First-principles data

We ran r2SCAN on SrCuAs [P4/nmm] and found that its volume is 22 Å³/atom.
We ran PET-OMAD-S (machine-learned potential) on PbSnS<sub>2</sub> [Pmmn] and found that its volume is 25 Å³/atom.
We ran HSE06 on Ag<sub>2</sub>SnSe<sub>3</sub> [Cmc2<sub>1</sub>] and found that its volume is 28 Å³/atom.
When Ge4Si9C [Cm] is calculated with PBEsol, the volume is 19 Å³/atom.
When Lu2ZrO5 [Cmcm] is calculated with HSE06, the volume is 15 Å³/atom.
We ran HSE06 on K<sub>6</sub>O<sub>2</sub>Se [P-31m] and found that its volume is 32 Å³/atom.
When In<sub>4</sub>Al<sub>2</sub>P<sub>2</sub>Sb<sub>3</sub>As [Pm] is calculated with PBEsol, the volume is 28 Å³/atom.
We ran LDA on Ni<sub>5</sub>GeS<sub>2</sub> [I4/mmm] and found that its volume is 13 Å³/atom.
When Fe<sub>4</sub>Co<sub>4</sub>Ni<sub>5</sub> [I4/m] is calculated with r2SCAN, the volume is 11 Å³/atom.
When Fe<sub>2</sub>Co<sub>3</sub>Ge [P-3m1] is calculated with PBEsol, the volume is 11 Å³/atom.
When BeZnTe<sub>2</sub> [Cm] is calculated with BEEF-vdW, the volume is 27 Å³/atom.
When Y<sub>3</sub>ScIr<sub>4</sub> [P4/mmm] is calculated with r2SCAN, the volume is 19 Å³/atom.
When HfSeTe [C2/m] is calculated with rVV10, the volume is 29 Å³/atom.
We ran r2SCAN on β-Zn<sub>2</sub>V<sub>2</sub>O<sub>7</sub> and found that its volume is 12 Å³/atom. Experimentally, Zn2V2O7 (C2/m) has a volume of 12.71 Å³/atom (diffraction).
When Rh<sub>2</sub>CoAl [Fm-3m] is calculated with r2SCAN, the volume is 13 Å³/atom.
When rhombohedral HfZrTiS3Se3 [R3] is calculated with rev-vdW-DF2, the volume is 22 Å³/atom.
We ran PBEsol on body-centered cubic Ti and found that its volume is 17 Å³/atom. In experiments on it, the volume is 17.68 Å³/atom (298 K, diffraction).
We ran HSE06 on Tl3ClBr2 [Immm] and found that its volume is 37 Å³/atom.
When Ba6PN2 [C2/m] is calculated with SevenNet-l3i5 (machine-learned potential), the volume is 41 Å³/atom.
We ran r2SCAN on LiSiGeAs<sub>3</sub> [Cc] and found that its volume is 22 Å³/atom.
We ran PBEsol on Cu2Bi2HfO4SeS [Cmcm] and found that its volume is 15 Å³/atom.
We ran mBEEF on WP [P-6m2] and found that its volume is 14 Å³/atom. In the lab, WP (Pnma) shows a volume of 14.39 Å³/atom (diffraction).
When Cs5AuAs2 [R-3m] is calculated with r2SCAN, the volume is 40 Å³/atom.
We ran MACE-MPA-0+D3(BJ) (machine-learned potential) on AlGa<sub>4</sub>NP<sub>4</sub> [P1] and found that its volume is 18 Å³/atom.
We ran r2SCAN+D3(BJ) on ScInS3 [P21/m] and found that its volume is 24 Å³/atom.
When ordered Hf<sub>2.5</sub>Zr<sub>0.5</sub>Co [Cm] is calculated with r2SCAN+rVV10, the volume is 19 Å³/atom.
When La<sub>2</sub>H<sub>5</sub> [I4<sub>1</sub>/amd] is calculated with PBEsol, the volume is 12 Å³/atom.
We ran HSE06 on WNbVCrC3 [Pm] and found that its volume is 10 Å³/atom.
When In<sub>2</sub>AlPSb<sub>2</sub> [Pm] is calculated with PET-OMAD-S (machine-learned potential), the volume is 29 Å³/atom.
When Cs<sub>2</sub>Sr<sub>4</sub>BiSbO<sub>10</sub> [C2/m] is calculated with vdW-DF3-opt1, the volume is 17 Å³/atom.
We ran EAM (force field) on TiCo<sub>3</sub> [P6<sub>3</sub>/mmc] and found that its volume is 13 Å³/atom. In experiments on TiCo3 (Pm-3m), the volume is 11.80 Å³/atom (diffraction).
We ran GAM on HfPo [Fm-3m] and found that its volume is 28 Å³/atom. As measured, HfPo (P63/mmc) has a volume of 23.95 Å³/atom (diffraction).